Calculated properties

According to r2SCAN meta-GGA, TaSn in Pmm2 has a volume of 21.6 Å³/atom.

At the r2SCAN meta-GGA level, rhodium vanadate in No. 63 shows a density of 5.02 g/cm³, an energy above competing phases of -39 meV/atom and a cohesive energy of 5.44 eV/atom.

According to r²SCAN+U, the cobalt gallium niobium oxide CoGaNbO₆ in No. 33 has a net moment of 0.00 μB/atom.

According to r²SCAN+rVV10, Mg1 Ni1 Pt1 S4 Zn1 in No. 25 has an energy of formation of -0.72 eV/atom.

At the r²SCAN+rVV10 level, the aluminum tin oxide AlSnO₂ in No. 19 shows a volume of 15.1 Å³/atom.

According to r²SCAN+rVV10, the yttrium iron sulfide Y₂FeS₅ in No. 14 has a largest atomic moment of 3.34 μB, a magnetisation of 0.00 T and a lead of parallel spins over the best other order of -525 meV per magnetic atom.

According to r2SCAN meta-GGA, the barium nickel ruthenium telluride Ba₂NiRuTe₆ in No. 4 has an energy of formation of -0.96 eV/atom.

According to r2SCAN meta-GGA, the magnesium tungsten oxide MgWO₃ in No. 2 has a shear modulus of 91.1 GPa and a Young's modulus of 235 GPa.

At the r²SCAN+rVV10 level, the mercury phosphide HgP₂ in No. 164 shows a bulk modulus of 34 GPa.

According to r2SCAN meta-GGA, intermetallic Th₂Fe₂In(041) surface in No. 65 has a work function of 3.37 eV.

At the HSE06 with spin-orbit coupling level, Ba1 S2 Se2 Ta2 in No. 25 shows a theoretical band gap of 0.83 eV.

At the r2SCAN meta-GGA level, the tungsten germanide W₃Ge₂ in No. 127 shows a net moment of 0.00 μB/atom.

At the r2SCAN meta-GGA level, Cr4CH2 in Pbam (no spin) shows a bulk modulus of 278 GPa.

At the r2SCAN meta-GGA level, intermetallic Hf₄CrFeAl₆ in No. 164 shows a density of 8.10 g/cm³, an energy above competing phases of 4 meV/atom, a cohesive energy of 5.03 eV/atom and a states at Fermi level of 0.52 per eV per atom.

According to r²SCAN+rVV10, Ta2MnCo3 in P63/mmc has an energy of formation of -0.14 eV/atom.

At the r²SCAN+rVV10 level, Bi2 Se1 Si2 in No. 10 shows an energy of formation of -0.10 eV/atom.

At the r²SCAN+rVV10 level, Li2MgAs2 in C2/m shows a shear modulus of 26 GPa and a Young's modulus of 68 GPa.

According to r²SCAN+rVV10, gallium(III) nitride has a volume of 11.3 Å³/atom. As measured, it has a volume of 11.52 Å³/atom (diffraction).

At the r2SCAN meta-GGA level, Mn8Si in I4/mmm shows an energy of formation of -0.07 eV/atom.

According to r²SCAN+rVV10, the gold gallium oxide AuGa₃O₆ in No. 10 has a density of 7.02 g/cm³, an energy above competing phases of 45 meV/atom and a cohesive energy of 4.61 eV/atom.

According to r2SCAN meta-GGA, VRe2Mn in Fm-3m has a bulk modulus of 261 GPa.

At the r²SCAN+rVV10 level, F1 O3 Pb3 Tl1 in No. 6 shows a density of 9.41 g/cm³ and a cohesive energy of 3.98 eV/atom.

At the r²SCAN+rVV10 level, In2GeSe2 in P21/m shows a net moment of 0.00 μB/atom.

According to r2SCAN meta-GGA, the gallium carbide Ga₅C₄ in No. 14 has an energy of formation of 0.05 eV/atom.

At the r²SCAN+U level, copper manganite in No. 2 shows a density of 5.19 g/cm³ and an energy above competing phases of 55 meV/atom. Experiment gives CuMn2O4 (Fd-3m) a density of 5.01 g/cm³.

At the r2SCAN meta-GGA level, the scandium magnesium nitride Sc₂Mg₂N in No. 164 (remark: the magnetic order is undecided) shows a largest atomic moment of 0.15 μB, a magnetisation of 0.11 T, a size of the spin polarisation at Fermi level of 18 % and a lead of parallel spins over the best other order of 2.7 meV per magnetic atom.

According to r2SCAN meta-GGA, Zr2TiO6 in Pbcn has a net moment of 0.00 μB/atom.

At the r2SCAN meta-GGA level, WNi3Cu2 in P-3m1 shows a theoretical band gap of 0.00 eV.

According to r2SCAN meta-GGA, the chromium silver germanide CrAgGe₂ in No. 123 has an energy of formation of 0.10 eV/atom.

According to AFQMC on the volume (with the RPA's size correction and r²SCAN's curve), Sr2Ge in Fm-3m has a volume by AFQMC of 36.65 Å³ per atom and a bulk modulus by AFQMC of 31 GPa. Experimentally, Sr2Ge (Pnma) has a volume of 33.67 Å³/atom (diffraction).

At the r2SCAN meta-GGA level, the lithium strontium osmium oxide LiSr₃OsO₆ in No. 5 shows an energy of formation of -2.30 eV/atom.

According to r2SCAN meta-GGA, Ba2PtSiO6 in Fddd has a volume of 15.0 Å³/atom.